Compound, Symmetry, Case, Functional, Remark, Result, measured
ordered Ge0.25Si0.75O2, C2, "neutral V_Si center (site 2 of 2), supercell size: 24 atoms", DFT-r2SCAN, doubtful, maximum site-projected spin moment 0.808 Bohr magnetons, -
orthorhombic GeS, Pnma, "sheet, 2 layers", DFT (LDA), -, ionisation energy 5.11 eV, "GeS (orthorhombic layered, Pnma): ionisation energy = 5.74 eV (XPS)"
(001) diamond cubic Si surface, -, H-capped slab of thickness 8.2 Å, DFT-PBEsol, -, ionisation energy 5.13 eV, -
CsKO, F-43m, "(110) surface, 11.7 Å film", DFT-r2SCAN, -, electron affinity 0.77 eV, -
Ba2YNbO6, -, "(110) film, about 9 Å thick", DFT-PBEsol, -, electron affinity 2.96 eV, -
Co3Pt3Ni2, R3m, -, DFT-PBE, -, density of states within about 0.4 eV of the Fermi energy 1.254 states/eV per atom; spin polarization near EF -60.25 %; maximum site-projected spin moment 1.983 Bohr magnetons, -
(010) Ga3As2Sb surface, Imm2, 18.5 Å thick layer, DFT-PBEsol, -, average nearest-neighbor distance 2.482 Å; z_max − z_min of the slab's atomic positions 16.96 Å; shortest interatomic contact 2.452 Å, -
SnSiGe2, Pmn21, "(100) surface, 10.3 Å film, hydrogen-capped", DFT-PBE, -, electron affinity 3.56 eV, -